When SiSe in Pmma is calculated with DD-r2SCANH with spin-orbit coupling, the E_g^dir − E_g (DD-r2SCANH) is 0.00 eV.
When GdPd₂Ga in Pnma, orthorhombic is calculated with r2SCAN (remark: the magnetic order is undecided), the maximum local magnetic moment is 7.09 μB, the saturation magnetic polarisation J_s is 0.00 T, the absolute spin polarisation at the Fermi level is 0.00 % and the FM stabilisation energy against the most favourable competing order is 0.0 meV per magnetic atom.
When Y2BC2 in I4/mmm is calculated with r2SCAN+rVV10, the crystal density is 4.92 g/cm³, the energy above the lowest-energy combination of other phases is -1 meV atom⁻¹, the cohesive energy is 6.70 eV atom⁻¹ and the DOS(E_F) is 0.46 per eV per atom.
We ran r2SCAN on TaRhSi in Pnma and found that its volume is 14.5 Å³ per atom. As measured, it has a volume of 14.51 Å³/atom (diffraction).
When the point defect Clᵢ in CuZn₂AlSe₄ in I4̄2m, tetragonal is calculated with the study of a defect (r2SCAN, against HSE06's band edges), the formation energy of the defect with the Fermi level at mid-gap, under growth conditions that favour it is 3.09 eV and the energy to form the interstitial from its elemental reservoir at a mid-gap Fermi level is 1.56 eV.
We ran the study of adsorption in HSE06 (starting from r2SCAN's structures) on the (001) surface of HfPt₂Cu in Pmmn, orthorhombic and found that its HSE06 adsorption energy of CO is -0.861 eV.
When ordered InTe₀.₅Se₀.₅ in P6̄m2, hexagonal is calculated with the study of doping limits (r2SCAN+rVV10, against HSE06's band edges), the E_F − E_V at the p-type doping limit is -0.55 eV.
We ran PBEsol on ordered Hf₀.₂₅Ti₀.₇₅C in Pm3̄m, cubic and found that its crystal density is 7.29 g/cm³, its energy above the lowest-energy combination of other phases is 54 meV atom⁻¹ and its DOS(E_F) is 0.13 per eV per atom.
When lime (CaO) is calculated with r2SCAN+U, the volume is 13.8 Å³ per atom. Experimentally, it has a volume of 13.97 Å³/atom (293 K, diffraction).
We ran r2SCAN+rVV10 on ordered Ga₀.₅Al₀.₅N in I4̄2d, tetragonal and found that its ΔH_f is -1.18 eV atom⁻¹.
We ran r2SCAN on the (331) surface of MgRh₂Si in Fm3̄m, cubic and found that its work function is 4.12 eV.
We ran r2SCAN on Ca4PdCu3 in Pmm2 and found that its ΔH_f is -0.27 eV atom⁻¹.
When Sc₃Ni₂Si₃ in Cmcm, orthorhombic is calculated with PBEsol, the modulus of elasticity in shear is 80 GPa and the Young's modulus is 199 GPa.
When NaInTe₂ in I4/mcm, tetragonal is calculated with r2SCAN+rVV10, the lowest energy change on exchanging the positions of two dissimilar atoms is 1.98 eV.
When Sc₂InS in P6₃/mmc, hexagonal is calculated with r2SCAN, the ΔH_f is -1.33 eV atom⁻¹.
We ran r2SCAN+rVV10, against HSE06's band edges on the point defect Co_B in hexagonal BN and found that its donor ionization energy is 4.00 eV, its acceptor ionization energy is 3.00 eV, its deepest defect transition level, from the nearer of the VBM and CBM is 2.52 eV, its defect PL peak position is 3.58 eV and its classical barrier for nonradiative carrier capture is 7.76 eV.
We ran r2SCAN+rVV10 on the neutral point defect V_Te in Ga₂SiTe in I4̄2d, tetragonal and found that its net magnetic moment of the vacancy supercell relative to the pristine supercell is 0.00 μB.
When MgRu₂Sb in Fm3̄m, cubic is calculated with r2SCAN+rVV10, the crystal density is 9.55 g/cm³, the energy above the lowest-energy combination of other phases is 25 meV atom⁻¹, the cohesive energy is 4.74 eV atom⁻¹ and the DOS(E_F) is 0.35 per eV per atom.
We ran r2SCAN on Ti₄TaAl₃ in I4/mcm, tetragonal and found that its volume is 17.0 Å³ per atom.
When the (001) surface of LaNbSi in P4/nmm is calculated with r2SCAN, the work function is 2.24 eV.
We ran r2SCAN on HgCd2O3 in R-3m and found that its crystal density is 8.68 g/cm³, its energy above the lowest-energy combination of other phases is 7 meV atom⁻¹ and its cohesive energy is 2.82 eV atom⁻¹.
We ran r2SCAN+rVV10 on Sn5Se4 in P21/c and found that its total magnetic moment per atom is 0.00 μB per atom.
We ran PBEsol on Mg₁₅Hf₄₈GeN₁₆ in Fmm2, orthorhombic and found that its total magnetic moment per atom is 0.00 μB per atom.
When Sm₂InTe in R3̄m, rhombohedral is calculated with r2SCAN+rVV10 (remark: 4f levels left out), the calculated E_gap is 0.00 eV.
When MnCu4In in P63mc is calculated with r2SCAN, the bulk modulus B is 127 GPa.
We ran r2SCAN on ScCoGe in Pnma, orthorhombic (spin polarisation off) and found that its volume is 15.2 Å³ per atom.
When Y₄PtTe in Pnma, orthorhombic is calculated with r2SCAN, the volume is 26.9 Å³ per atom.
We ran BEEF-vdW, on RPBE's structures on the (121) surface of Co₄Pt in I4/m, tetragonal and found that its BEEF-vdW hydrogen adsorption energy E_ads is -0.34 eV, its BEEF-vdW nitrogen adsorption energy E_ads is -0.08 eV and its ΔE_H* − ΔE_N* from BEEF-vdW is -0.25 eV.
We ran r2SCAN+rVV10 on the (010) surface of MgHg2Se3 in Cc and found that its IE (semilocal DFT) is 5.93 eV and its electron affinity (semilocal DFT) is 5.36 eV.
We ran r2SCAN+rVV10 on ordered Hg₀.₂Zn₀.₈S in I4̄, tetragonal and found that its crystal density is 5.06 g/cm³, its energy above the lowest-energy combination of other phases is 13 meV atom⁻¹ and its cohesive energy is 3.10 eV atom⁻¹.
We ran r2SCAN on the (100) surface of Pd₆CuSb in Fm3̄m, cubic and found that its surface energy γ is 1.45 J m⁻².
When Ag₈Bi₇MoF₃₂ in C2/m, monoclinic is calculated with r2SCAN0, the crystal density is 6.98 g/cm³ and the energy above the lowest-energy combination of other phases is 36 meV atom⁻¹.